Simulation summary

Sc2GeSiO7 (space group Cm), +3% biaxial strain in the (001) plane; PBEsol; computed smallest direct gap 4.471 eV
GeSiO4 (space group Cmmm), at 6 GPa; PBE; electron effective mass 0.34 m₀
rock-salt SrO; MACE-MPA-0 (machine-learned potential); heat of formation -2.86 eV atom⁻¹ [lab value: formation enthalpy -592 kJ/mol (298 K, Kubaschewski thermochemical tables)]
cuprite-type Ag2O, +0.8% biaxial strain in the (110) plane; MACE-MPA-0+D3(BJ) (machine-learned potential); lowest Γ-point phonon frequency excluding acoustic modes (imaginary reported as negative) 25.46 cm⁻¹
rhombohedral GeSc2TiO6 (space group R3); MACE-MPA-0 (machine-learned potential) (remark: without LO-TO splitting); highest-frequency Γ mode without LO–TO splitting 629 cm⁻¹
monoclinic CoPt4Pd3Si8 (space group Pm); LDA; mean density of states in a window of roughly ±0.4 eV centred on E_F 0.259 states/eV per atom
trigonal Sn8C7Ge (space group P3m1), -0.8% biaxial strain in the (0001) plane; PBE; mean density of states in a window of roughly ±0.4 eV centred on E_F 0.155 states/eV per atom
monoclinic HfSi4C5 (space group Cm); PBE; avg. NN distance at the Hf site (4 neighbors) 2.142 Å
monoclinic Ti3Cr3S (space group Cm); LDA; shortest bond length from Ti to its first coordination sphere 2.366 Å; maximum distance from Ti to its first-shell neighbors 3.072 Å
trigonal Ba3SrTa2O9 (space group P-3m1), +1% biaxial strain in the (11-20) plane; SevenNet-l3i5 (machine-learned potential); E(ε) − E(0) 1.557 meV per atom; mean in-plane stress (negative in compression) 1.533 GPa
hexagonal ordered Ge0.75Sn0.25 (space group P-6m2); PBEsol; heat of formation 0.06 eV atom⁻¹
rhombohedral LiNbO3 (space group R3m); PBE; computed VBM–CBM gap 2.81 eV [lab value: LiNbO3 (trigonal, R3c): band gap 4.0 eV]
rock-salt InN, -1.5% biaxial strain in the (001) plane; RPBE; mean density of states in a window of roughly ±0.2 eV centred on E_F 0.014 states/eV per atom; E(ε) − E(0) 4.909 meV per atom; mean in-plane stress (negative in compression) -3.979 GPa
monoclinic SnSi2O6 (space group C2), -0.75% biaxial strain in the (001) plane; HSE06@PBE; computed smallest direct gap 5.450 eV
zinc-blende HfC (space group F-43m); PBE0@PBE (remark: doubtful: the step to a band edge, which was taken from another method's bands, may not hold here); computed VBM–CBM gap 1.67 eV
IrPt4Al7 (space group P2/m), at 8 GPa; PBEsol; computed VBM–CBM gap 0.00 eV
monoclinic YGa2AlO6 (space group Cm); SevenNet-0 (machine-learned potential); lowest Γ-point phonon frequency excluding acoustic modes (imaginary reported as negative) 79.11 cm⁻¹
PbSb2O6-type SrSb2O6 (space group P-31m), -1.2% biaxial strain in the (0001) plane; PET-OMat-S (machine-learned potential); volume per atom 14.9 Å3/atom [lab value: unstrained SrSb2O6 (P-31m): volume 14.35 Å³/atom (294 K, diffraction)]
tetragonal PbSn4Se5 (space group I4/mmm), on the lattice of PbSn4S5; PBEsol; computed VBM–CBM gap 0.00 eV
monoclinic ordered InGa0.5Al0.5O3 (space group Cm), -3.6% biaxial strain in the (100) plane, other dimensions held; r2SCAN; average nearest-neighbour interatomic distance 1.887 Å; shortest bond length from Al to its first coordination sphere 1.724 Å; maximum distance from Al to its first-shell neighbors 1.817 Å
cubic Rb2BiNbO6 (space group Fm-3m); PBEsol; computed smallest direct gap 0.206 eV
Li2MgPb (space group Fm-3m); PBE; mean density of states in a window of roughly ±0.2 eV centred on E_F 0.266 states/eV per atom; average Fermi velocity 8.463 10⁵ m/s
hexagonal ordered Ta0.5Nb0.5C (space group P-6); PBEsol (remark: doubtful: it includes the strain energy of another functional's geometry); heat of formation -0.14 eV atom⁻¹
Al3P2N, 2D form; RPBE; in-plane ⟨Y_2D⟩ 68.85 N/m